First-principles data

r2SCAN+rVV10 predicts that CrI6Sc (R3, rhombohedral) has a largest atomic moment of 3.07 μB, a magnetisation of 0.12 T and a lead of parallel spins over the best other order of 2 meV per magnetic atom. r2SCAN meta-GGA predicts that Co2Ge2La (I4/mmm, tetragonal) has a largest atomic moment of 1.10 μB, a magnetisation of 0.00 T, a size of the spin polarisation at Fermi level of 0.0 % and a lead of parallel spins over the best other order of -23.9 meV per magnetic atom. r2SCAN+rVV10 predicts that Al3Fe2S7 (P1, triclinic) has a largest atomic moment of 3.52 μB, a magnetisation of 0.05 T and a lead of parallel spins over the best other order of -83 meV per magnetic atom. r2SCAN meta-GGA predicts that MnNiO6Tc2 (R3, rhombohedral) has a largest atomic moment of 3.89 μB, a magnetisation of 0.11 T and a lead of parallel spins over the best other order of -228 meV per magnetic atom. GGA-PBE gives FeMoO7V (Pm, monoclinic) a largest atomic moment of 3.43 μB, a magnetisation of 0.00 T and a lead of parallel spins over the best other order of -36 meV per magnetic atom. Measurements on FeMoO7V (P-1) find an ordered moment of 4 μB (for Fe, at 4 K, by neutron diffraction). r2SCAN+D4 gives S4Ti2V (C2/m, monoclinic) a largest atomic moment of 1.95 μB, a magnetisation of 0.00 T, a size of the spin polarisation at Fermi level of 0.0 % and a lead of parallel spins over the best other order of -86 meV per magnetic atom. r2SCAN meta-GGA predicts that Fe2Se3 (C2/m, monoclinic) has a largest atomic moment of 3.09 μB, a magnetisation of 0.00 T and a lead of parallel spins over the best other order of -354.9 meV per magnetic atom. r2SCAN+U+rVV10 gives Cl6TcW (P-31m, trigonal) a largest atomic moment of 1.87 μB, a magnetisation of 0.00 T and a lead of parallel spins over the best other order of -55 meV per magnetic atom. r2SCAN meta-GGA gives Ca2CoFeO5 (Pmc21, orthorhombic) a largest atomic moment of 3.52 μB, a magnetisation of 0.00 T and a lead of parallel spins over the best other order of -175 meV per magnetic atom. r2SCAN+U gives CrO6Tc3 (P1, triclinic) a largest atomic moment of 2.28 μB, a magnetisation of 0.12 T and a size of the spin polarisation at Fermi level of 27 %. r2SCAN+U gives Mn3O4 (Pbam, orthorhombic) a largest atomic moment of 4.13 μB, a magnetisation of 0.00 T and a lead of parallel spins over the best other order of -27.5 meV per magnetic atom. When Mn3O4 (I41/amd) is measured, the ordered moment is 4.2 μB (give or take 0.1, for Mn²⁺ on the tetrahedral site, the largest, at 10 K, by neutron diffraction, on a powder of the natural mineral). When Mn3O4 (body-centred tetragonal, I41/amd) is measured, the saturation magnetisation is 0.274 T (0 K). r2SCAN+rVV10 gives F3Mn2NiO9P3 (P-3m1, trigonal) a largest atomic moment of 4.29 μB, a magnetisation of 0.00 T and a lead of parallel spins over the best other order of -10 meV per magnetic atom. r2SCAN+U predicts that SrCoScO5 (C2/c) has a largest atomic moment of 2.95 μB, a magnetisation of 0.41 T and a lead of parallel spins over the best other order of 8 meV per magnetic atom. r2SCAN+rVV10 gives NaMn2AsTe (P2/m) a largest atomic moment of 4.17 μB, a magnetisation of 0.00 T and a lead of parallel spins over the best other order of -290 meV per magnetic atom. r2SCAN meta-GGA gives B6GdScTa2 (Amm2, orthorhombic) a largest atomic moment of 7.03 μB, a magnetisation of 0.00 T, a size of the spin polarisation at Fermi level of 0.0 % and a lead of parallel spins over the best other order of -6 meV per magnetic atom. r2SCAN+U gives F7LiMn2Ni (P-1, triclinic) (remark: the magnetic order is undecided) a largest atomic moment of 4.23 μB and a lead of parallel spins over the best other order of -14 meV per magnetic atom. r2SCAN+U predicts that MnO3Sr (Pnma, orthorhombic) has a largest atomic moment of 2.54 μB, a magnetisation of 0.00 T and a lead of parallel spins over the best other order of -93 meV per magnetic atom. As measured, MnO3Sr (cubic perovskite, Pm-3m) has an ordered moment of 2.6 μB (for Mn). r2SCAN meta-GGA gives Co2FeIr2 (R-3m, rhombohedral) (remark: the magnetic order is undecided) a largest atomic moment of 3.08 μB, a magnetisation of 1.42 T, a size of the spin polarisation at Fermi level of 31 % and a lead of parallel spins over the best other order of 0.3 meV per magnetic atom. r2SCAN meta-GGA gives Gd3Pd4 (R-3, rhombohedral) (remark: the magnetic order is undecided) a largest atomic moment of 7.05 μB and a size of the spin polarisation at Fermi level of 0.0 %. r2SCAN+U predicts that MnTaO3F3 (R3) has a largest atomic moment of 2.42 μB, a magnetisation of 0.00 T and a lead of parallel spins over the best other order of -5 meV per magnetic atom. r2SCAN+U+rVV10 gives LiMoO2 (R-3m, rhombohedral) a largest atomic moment of 1.67 μB, a magnetisation of 0.00 T and a lead of parallel spins over the best other order of -247 meV per magnetic atom. r2SCAN meta-GGA predicts that Cl4CoCs5F4 (Cmmm, orthorhombic) (remark: the magnetic order is undecided) has a largest atomic moment of 3.02 μB and a magnetisation of 0.11 T. r2SCAN meta-GGA predicts that GdMg4Tl3 (Amm2, orthorhombic) has a largest atomic moment of 7.44 μB, a magnetisation of 0.00 T, a size of the spin polarisation at Fermi level of 0.0 % and a lead of parallel spins over the best other order of -88 meV per magnetic atom. r2SCAN meta-GGA gives tetragonal La3Ni2O7 a largest atomic moment of 1.22 μB, a magnetisation of 0.00 T, a size of the spin polarisation at Fermi level of 0.0 % and a lead of parallel spins over the best other order of -31 meV per magnetic atom. In experiments on La3Ni2O7 (Cmcm), the ordered moment is 0.66 μB (powder, for Ni, 4 K, muon spin rotation). r2SCAN+U gives WOCl2 (P42/mcm) (remark: the magnetic order is undecided) a largest atomic moment of 1.23 μB, a magnetisation of 0.27 T and a lead of parallel spins over the best other order of 0.0 meV per magnetic atom. r2SCAN+rVV10 predicts that Br3CsV (Pm-3m, cubic) has a largest atomic moment of 2.58 μB, a magnetisation of 0.00 T and a lead of parallel spins over the best other order of -45 meV per magnetic atom. In experiments on Br3CsV (CsNiCl3 type, P63/mmc), the ordered moment is 1.87 μB (for V, neutron diffraction). r2SCAN meta-GGA gives C14 Laves phase Co2Nb a largest atomic moment of 1.82 μB, a magnetisation of 1.13 T, a size of the spin polarisation at Fermi level of 45 % and a lead of parallel spins over the best other order of 27 meV per magnetic atom. r2SCAN meta-GGA gives CrGe (Pnma, orthorhombic) a largest atomic moment of 2.53 μB, a magnetisation of 0.00 T, a size of the spin polarisation at Fermi level of 0.0 % and a lead of parallel spins over the best other order of -70 meV per magnetic atom. r2SCAN+U+rVV10 gives NiMn12Cl21F5 (P1) (remark: the magnetic order is undecided) a largest atomic moment of 4.48 μB, a magnetisation of 0.85 T and a lead of parallel spins over the best other order of 0.0 meV per magnetic atom. GGA-PBE gives Sc3Si (Pm-3m, cubic) a largest atomic moment of 0.33 μB, a magnetisation of 0.20 T, a size of the spin polarisation at Fermi level of 25 % and a lead of parallel spins over the best other order of 4 meV per magnetic atom. r2SCAN+U gives Mn2Na3O5 (P-1, triclinic) a largest atomic moment of 3.30 μB, a magnetisation of 0.00 T and a lead of parallel spins over the best other order of -6 meV per magnetic atom. GGA-PBE predicts that F4Li2Mn (Pmn21, orthorhombic) has a largest atomic moment of 3.94 μB, a magnetisation of 0.00 T and a lead of parallel spins over the best other order of -2 meV per magnetic atom.